Simulation summary

At the r2SCAN+rVV10 shifted to the HSE06 gap level, rhombohedral Cd4TeSe3 [R3m, #160] shows a refractive index perpendicular to the c axis at 589 nm of 2.77 and a RI at 589 nm (along c) of 2.75.

At the r2SCAN shifted to the HSE06 gap level, monoclinic Ba2Si3O8 [P21/c, #14] shows a n_b(589 nm) of 1.63, a refractive index at 589 nm nearly normal to the bc plane of 1.63 and a principal index of refraction at λ = 589 nm with vibration direction 3° from c of 1.65. Measurements on it find a refractive index of 1.625 (powder, at 589 nm, middle principal value, immersion).

At the r2SCAN shifted to the HSE06 gap level, ZnBe2Cl6 [C2/c] shows a RI at 589 nm (vibration direction 56° from a) of 1.71, a n_b(589 nm) of 1.71 and a principal index of refraction at λ = 589 nm with vibration direction 32° from c of 1.72.

According to r2SCAN+U shifted to the HSE06 gap, orthorhombic CoLa4LiO8 [Cmmm, #65] has a RI at 589 nm (along a) of 2.22, a n_b(589 nm) of 2.18 and a RI at 589 nm (along c) of 2.22.

According to r2SCAN+U shifted to the HSE06 gap, tundrite Na2Ce2TiSiO12C2 has a n(589 nm, E nearly ⊥ ac) of 1.77, a refractive index at 589 nm nearly normal to the ab plane of 1.80 and a RI at 589 nm (vibration direction 6° from a) of 1.85.

At the r2SCAN+rVV10 shifted to the HSE06 gap level, Sr3P4 [Fdd2] shows a RI at 589 nm (along a) of 3.95, a n_b(589 nm) of 3.27 and a RI at 589 nm (along c) of 3.27.

According to r2SCAN shifted to the HSE06 gap, BaPd(SeO3)2 [C2/c] has a RI at 589 nm (vibration direction 28° from a) of 1.77, a principal index of refraction at λ = 589 nm with vibration direction 29° from c of 1.98 and a n_b(589 nm) of 2.01.

According to r2SCAN shifted to the HSE06 gap, orthorhombic Sr4CN4 [Pnma, #62] has a RI at 589 nm (along a) of 2.44, a n_b(589 nm) of 2.30 and a RI at 589 nm (along c) of 2.34.

According to r2SCAN+rVV10 shifted to the HSE06 gap, C16H8F6 [C2/c] has a RI at 589 nm (vibration direction 44° from a) of 1.48, a principal index of refraction at λ = 589 nm with vibration direction 36° from c of 1.97 and a n_b(589 nm) of 2.02.

At the r2SCAN shifted to the HSE06 gap level, rhombohedral SnZrMg2O6 [R3, #146] shows a refractive index perpendicular to the c axis at 589 nm of 1.94 and a RI at 589 nm (along c) of 1.90.

At the r2SCAN shifted to the HSE06 gap level, tetragonal NbN [I41md, #109] shows a refractive index perpendicular to the c axis at 589 nm of 5.98 and a RI at 589 nm (along c) of 5.66.

At the r2SCAN shifted to the HSE06 gap level, orthorhombic GaRbH2 [Pnma, #62] shows a RI at 589 nm (along a) of 2.04, a n_b(589 nm) of 3.97 and a RI at 589 nm (along c) of 2.01.